Computed values

We ran hybrid DFT (HSE06) on the Si_B defect in monoclinic silver metaborate [C2/m] (1 out of 8) (remark: doubtful: a missing or small moment may come from starting with too little spin, or none) and found that its calculated highest occupied to lowest unoccupied eigenvalue gap is 0.000 eV.

We ran DFT-PBEsol on monoclinic GaAlBAs3 [Pm] and found that its cell volume per atom is 19.4 Å³ per atom.

We ran DFT-PBEsol on Ru substituting for W in WO3 [P-421m] (1 in 8) (remark: doubtful) and found that its cell spin magnetic moment is 0.444 μB and its maximum local spin moment is 0.181 μB.

We ran DFT (LDA) on hexagonal Mn3Sn [P63/mmc] and found that its average DOS within approximately ±0.4 eV of the Fermi level is 1.415 states/eV per atom, its spin polarization P close to the Fermi level is 46.24 % and its maximum local spin moment is 1.426 μB. Experiment gives Mn3Sn (P63/mmc) an ordered moment of 3 μB (for Mn, by neutron diffraction).

When Ni substituting for Cu in V3Cu2 [I4/mmm] (1 in 10) is calculated with DFT (LDA) (remark: doubtful: it includes the strain energy of another functional's geometry), the energy of substitution is -0.48 eV.

We ran vdW-DF2 on a (10-10)-oriented surface of hexagonal CaNi2Ga [P63/mmc] (10.6 Å thick) and found that its electron work function is 3.96 eV.

We ran HSEsol on K2AuAgO4 [Amm2] and found that its calculated band gap Eg is 2.33 eV.

When the neutral V_F defect (3-fold site) in tetragonal K3SiF7 [P4/mbm] (44 atoms per supercell) is calculated with WC, the cell spin magnetic moment is 1 μB.